DFT results

PBE predicts that substitutional Ga on the Al site in tetragonal VAl [P4/mmm, no. 123] (dopant: Ga, 6.25%) has an electronic density of states near the Fermi level (within about 0.4 eV) of 0.772 states/eV per atom.
revPBE gives monoclinic ordered MgSi0.5Ge0.5O3 [Cm, no. 8] an electron band mass of 0.36 mₑ.
PW91 gives the neutral Ge vacancy (site 2 of 2) in trigonal ordered Ge0.5SiSn0.5C [P3m1, no. 156] (48-atom supercell) an electronic density of states near the Fermi level (within about 0.4 eV) of 0.085 states/eV per atom.
r2SCAN gives substitutional In on the Ti site in monoclinic thorium titanate [C2/c, no. 15] (dopant: In, 25%) a unit cell dimension a of 10.92 Å, a b lattice parameter of 8.694 Å, a c-axis length of 5.290 Å, a mean distance between the dopant and its 6 nearest neighbours of 2.147 Å and a volumetric strain based on volume per atom of 3.587 %.
PET-OMat-S+D3(BJ) (machine-learned potential) predicts that cubic cobalt antimony sulfide [P213, no. 198] has an E_f of -0.51 eV per atom.
PBEsol predicts that monoclinic Ti4MoN5 [C2/m, no. 12] (remark: without LO-TO splitting) has a highest phonon wavenumber at q = 0 (without LO–TO splitting) of 623 cm⁻¹.
LDA gives the (010) surface plane of monoclinic ordered In0.25Ga0.75As0.25P0.25Sb0.5 [Cm, no. 8] (4.2-Å-thick slab) an EA of 3.80 eV.
PBE predicts that the neutral Ti vacancy (site 2 of 3) in monoclinic TlTi5Se8 [C2/m, no. 12] (28-atom supercell) has an electronic density of states near the Fermi level (within about 0.4 eV) of 0.604 states/eV per atom.
PBE predicts that the (100) surface plane of tetragonal ordered InP0.4As0.4Sb0.2 [I-4m2, no. 119] (8.6-Å-thick slab) has an EA of 3.94 eV.
PBE gives substitutional Al on the Ge site in a sheet of germanium monosulfide (1 out of 16) an E_vac − E_F of 3.69 eV.
LDA gives the neutral Al vacancy (site 3 of 3) in orthorhombic TiTaAl6 [Cmmm, no. 65] (32-atom supercell) a mean radial shift ⟨Δr⟩ of the defect's first neighbours (negative if inward) of -0.019 Å and a greatest distance moved by any host atom of 0.051 Å.
rVV10 gives the neutral Se vacancy (site 1 of 4) in monoclinic TaMoSe4 [Cm, no. 8] (36-atom supercell) an electronic density of states near the Fermi level (within about 0.4 eV) of 0.479 states/eV per atom.
r2SCAN gives substitutional Cl on the S site (site 4 of 5) in trigonal ordered NbS1.25Se0.75 [P3m1, no. 156] (dopant: Cl, 20%) (remark: doubtful: the average over energy may be far from the value at the Fermi level itself, and can even change the other way) an electronic density of states near the Fermi level (within about 0.4 eV) of 0.522 states/eV per atom.
r2SCAN0 gives the neutral Te vacancy (site 1 of 9) in triclinic Bi2Sb4Te9 [P1, no. 1] (30-atom supercell) a computed widest DOS gap near the Fermi level E_F of 1.378 eV and a computed HOMO-LUMO gap of 1.378 eV.
LDA predicts that the (110) surface plane of zinc-blende gallium bismuthide (8.9-Å-thick slab) has an EA of 4.00 eV.
LDA predicts that the neutral Zn vacancy in spinel zinc gallate (relative to the pure elements, supercell of 28 atoms) (remark: doubtful: it includes the strain energy of another functional's geometry) has an E_form of 7.18 eV.
r2SCAN gives the (0001) surface plane of hexagonal ScAu3 [P63/mmc, no. 194] (12.0-Å-thick slab) (remark: doubtful: it includes the strain energy of another functional's geometry) a surface energy σ of 1.20 J/m².
PBEsol gives the (100) surface of SrNi2Ge2 [I4/mmm] (4.1 Å film) an electronic density of states near the Fermi level (within about 0.2 eV) of 0.639 states/eV per atom.
vdW-DF2 predicts that the (100) surface of Co2ZrSi2 [I4/mmm] (5.6 Å film) has an E_vac − E_F of 4.33 eV.
PBE gives the (010) surface plane of MnP-type nickel germanide (7.0-Å-thick slab) a surface energy σ of 1.40 J/m².
PBE gives the (110) surface of CaSeO3 [Pnma] (7.8 Å film) a valence band maximum below the vacuum level of 6.07 eV.
PBE0@PBE gives Sr4Al6O13 [I-43m] a computed E_g of 5.73 eV.
PBEsol gives tetragonal magnesium tantalate [P42/mnm, no. 136] an E_f of -2.96 eV per atom.
LDA predicts that monoclinic titanium trisulfide [P21/m, no. 11] (remark: doubtful: the gap is so narrow that the bands may be crossed or inverted) has a computed E_g of 0.11 eV. When TiS3 (P21/m) is measured, the band gap is 1.0 eV.